{"formula": "Ga2AlAsSb2", "sg": "P3m1, No. 156", "case": "Sb-site Ge (Ge_{Sb}) (next to 3 Al and 1 Ga), site fraction 1/8", "xc": "DFT-PBEsol", "lattice constant a [Å]": 4.203, "lattice constant c [Å]": 10.34, "mean distance from the doped site to its 4 nearest neighbours [Å]": 2.454, "change in volume per atom [%]": -1.926}
{"formula": "WTi4C5", "sg": "R-3m, No. 166", "xc": "DFT-PBE", "lattice constant a [Å]": 3.065, "lattice constant c [Å]": 37.73}
{"formula": "GeSc2S4", "sg": "I-4m2, No. 119", "xc": "DFT-PBEsol", "lattice constant a [Å]": 5.186, "lattice constant c [Å]": 10.34, "density [g/cm³]": 3.473, "mean distance to the nearest neighbour [Å]": 2.535, "shortest distance between two atoms [Å]": 2.514}
{"formula": "B2 CoAl", "sg": "Pm-3m", "xc": "DFT-PBEsol", "lattice constant a [Å]": 2.830, "density [g/cm³]": 6.295, "mean distance to the nearest neighbour [Å]": 2.451, "mean distance from Al to its 8 nearest neighbours [Å]": 2.451, "experiment": "a = 2.854 Å (β), density 6.14 g/cm³ (B2, from lattice parameters)"}
{"formula": "AlMo3C2N2", "sg": "P-3m1, No. 164", "case": "N-site O (O_{N}), 25% O-doped", "xc": "DFT-r2SCAN", "lattice constant a [Å]": 2.886, "lattice constant c [Å]": 11.17, "mean distance from the doped site to its 6 nearest neighbours [Å]": 2.206, "change in volume per atom [%]": 2.146}
{"formula": "Co2Ge", "sg": "Pnma", "xc": "DFT-PBEsol", "lattice constant a [Å]": 4.960, "lattice constant b [Å]": 3.779, "lattice constant c [Å]": 7.149, "density [g/cm³]": 9.443, "mean distance to the nearest neighbour [Å]": 2.348, "shortest distance between two atoms [Å]": 2.331, "experiment": "a = 5.02, b = 3.82, c = 7.26 Å (orthorhombic Co2Si-type, XRD, on the paper's own axes); Co2Ge (hexagonal, P63/mmc): density 8.91 g/cm³"}
{"formula": "AuCdSn2", "case": "(10-10) film, film thickness ~12 Å, plane indexed on the ordered lattice", "xc": "DFT-PBEsol", "lattice constant a [Å]": 4.497, "lattice constant b [Å]": 5.596, "mean distance to the nearest neighbour [Å]": 2.786, "height between the outermost atoms [Å]": 9.953}
{"formula": "hafnium orthosilicate (HfSiO4)", "sg": "F-43m, No. 216", "xc": "DFT-PBE", "lattice constant a [Å]": 8.245}
{"formula": "NbMoS4", "sg": "P-6m2, No. 187", "case": "Mo-site Ta (Ta_{Mo}), site fraction 1/4", "xc": "PBE+D3(BJ)", "lattice constant a [Å]": 3.249, "lattice constant c [Å]": 11.92, "mean distance from the doped site to its 6 nearest neighbours [Å]": 2.448, "change in volume per atom [%]": 1.358}
{"formula": "ZrAsBr", "sg": "P3m1, No. 156", "xc": "PBE+D3(BJ)", "lattice constant a [Å]": 3.763, "lattice constant c [Å]": 6.183, "density [g/cm³]": 5.387, "mean distance to the nearest neighbour [Å]": 2.682, "mean spacing of the layers [Å]": 6.183}
{"formula": "RuAl", "sg": "R-3m", "case": "under -1.5% of biaxial strain in the (111) plane", "xc": "DFT-PBEsol", "lattice constant a [Å]": 4.145, "lattice constant c [Å]": 5.206}
{"formula": "LaSbTe", "sg": "Cmme, No. 67", "case": "+0.8% biaxial strain in the (110) plane, indexed on the ordered cell", "xc": "DFT-PBE", "lattice constant a [Å]": 6.242, "lattice constant b [Å]": 6.306, "lattice constant c [Å]": 9.719}
{"formula": "In2GaN3", "sg": "P63mc, No. 186", "xc": "DFT-PBEsol", "lattice constant a [Å]": 3.417, "lattice constant c [Å]": 16.74}
{"formula": "LaB6", "sg": "Pm-3m", "xc": "DFT-r2SCAN", "lattice constant a [Å]": 4.153, "experiment": "a = 4.155 Å (294 K)"}
{"formula": "tetragonal SrC2", "sg": "I4/mmm", "case": "Ba substituting for Sr, 1 in 8", "xc": "DFT-r2SCAN", "lattice constant a [Å]": 4.139, "lattice constant c [Å]": 6.863, "mean distance from the doped site to its 10 nearest neighbours [Å]": 3.016, "change in volume per atom [%]": 2.728}
{"formula": "hexagonal gadolinium(III) oxide", "sg": "P-3m1, No. 164", "xc": "DFT-PBEsol", "lattice constant a [Å]": 3.702, "lattice constant c [Å]": 5.835, "density [g/cm³]": 8.691, "mean distance to the nearest neighbour [Å]": 2.297, "shortest distance between two atoms [Å]": 2.227, "experiment": "Gd2O3 (phase not stated): density 7.41 g/cm³ (theoretical (fully dense))"}